{"compound": "Ba8NiPd2", "space_group": "C2/m", "method": "r2SCAN+rVV10", "Pd–Pd nearest-neighbor distance [angstrom]": 2.85, "first-neighbor distance r(Ba–Ni) [angstrom]": 2.96, "first-neighbor distance r(Ba–Pd) [angstrom]": 3.10}
{"compound": "CaMg2Zn6", "space_group": "P6/mmm", "method": "r2SCAN", "R(450 nm) [%]": 74, "R(550 nm) [%]": 74, "R(633 nm) [%]": 81, "R(650 nm) [%]": 82}
{"compound": "Cd3Tl2Sb3", "space_group": "C2/m", "method": "r2SCAN+rVV10", "ΔE(VB1–VB2) [eV]": 0.02}
{"compound": "Ba3Gd2O7", "space_group": "I4/mmm", "method": "r2SCAN", "unscreened Drude plasma energy [eV]": 2.62, "lowest bare plasma energy over all polarisations [eV]": 0.04, "lowest plasmon frequency [eV]": 1.71, "interband threshold energy Eib [eV]": 0.80, "above-plasmon transparency window width [eV]": 3.57, "−ε1/ε2 at 633 nm": 0.80}
{"compound": "NaIn2SbO6", "space_group": "R3", "method": "HSE06", "computed band gap [eV]": 3.20}
{"compound": "Ba3Cu2Au4", "space_group": "C2/m", "method": "r2SCAN", "Ba-5d N(EF) per eV per Ba atom": 0.44, "Cu-3d N(EF) per eV per Cu atom": 0.053, "Au-5d N(EF) per eV per Au atom": 0.038}
{"compound": "C11H10Cl2N2", "space_group": "Cc", "method": "r2SCAN+rVV10", "occupation n_3p per Cl atom": 5.1, "occupied Cl 3p band centre relative to the VBM [eV]": -3.34}
{"compound": "CaZnSi", "space_group": "P6_3/mmc", "method": "r2SCAN", "absolute value of eQV_zz/h at the zinc nucleus [MHz]": 35.5, "Zn NQR frequency ν_NQR (highest line) [MHz]": 10.7, "principal component of the electric field gradient at the silicon site [×10²¹ V/m²]": -0.06, "ηQ(Si)": 0.00}
{"compound": "CuIn5Se4S4", "space_group": "P-42m", "method": "r2SCAN + spin-orbit coupling", "valence-band spin-splitting energy [meV]": 0.00, "valence-band linear Rashba/Dresselhaus spin-splitting coefficient [eV Å]": 0.07, "conduction-band spin splitting [meV]": 0.00, "coefficient α of the linear-in-k spin splitting in the conduction band [eV Å]": 0.09}
{"compound": "ScMo2", "space_group": "P63/mmc", "method": "r2SCAN", "formation energy per atom [eV/atom]": 0.04}
{"compound": "C12H16Cl3N8Ru", "space_group": "C2/c", "method": "r2SCAN+rVV10", "formation energy per atom [eV/atom]": -0.19}
{"compound": "La4Ag3O4S4", "space_group": "I-42m", "method": "r2SCAN", "absorptive part of the interband relative permittivity at 0.5 eV": 6.7, "absorptive part of the interband relative permittivity at 0.75 eV": 1.8, "absorptive part of the interband relative permittivity at 1 eV": 2.3, "absorptive part of the interband relative permittivity at 1.25 eV": 1.1, "absorptive part of the interband relative permittivity at 1.5 eV": 0.58, "absorptive part of the interband relative permittivity at 2 eV": 0.58}
{"compound": "Na2PuSnCl8", "space_group": "P2/m", "method": "HSE06", "computed Eg (direct) [eV]": 0.17}
{"compound": "RbEu(SeO4)2", "space_group": "C2/m", "method": "r2SCAN shifted to the HSE06 gap", "real part of the refractive index for E ∥ b at 589 nm": 1.61, "refractive index n for 589 nm light polarised nearly normal to the b–c plane": 1.62, "refractive index at 3° from [001] at a wavelength of 589 nm": 1.64}
{"compound": "CsLiLa2Se4", "space_group": "Cmcm", "method": "r2SCAN+rVV10", "ΔE(VB1–VB2) [eV]": 0.00}
{"compound": "Au2S", "space_group": "Cmcm", "method": "r2SCAN", "bulk modulus B [GPa]": 65, "experiment": "Au2S (cubic cuprite-type, Pn-3m): bulk modulus = 16.4 GPa (powder, 300 K, diamond-anvil cell synchrotron XRD)"}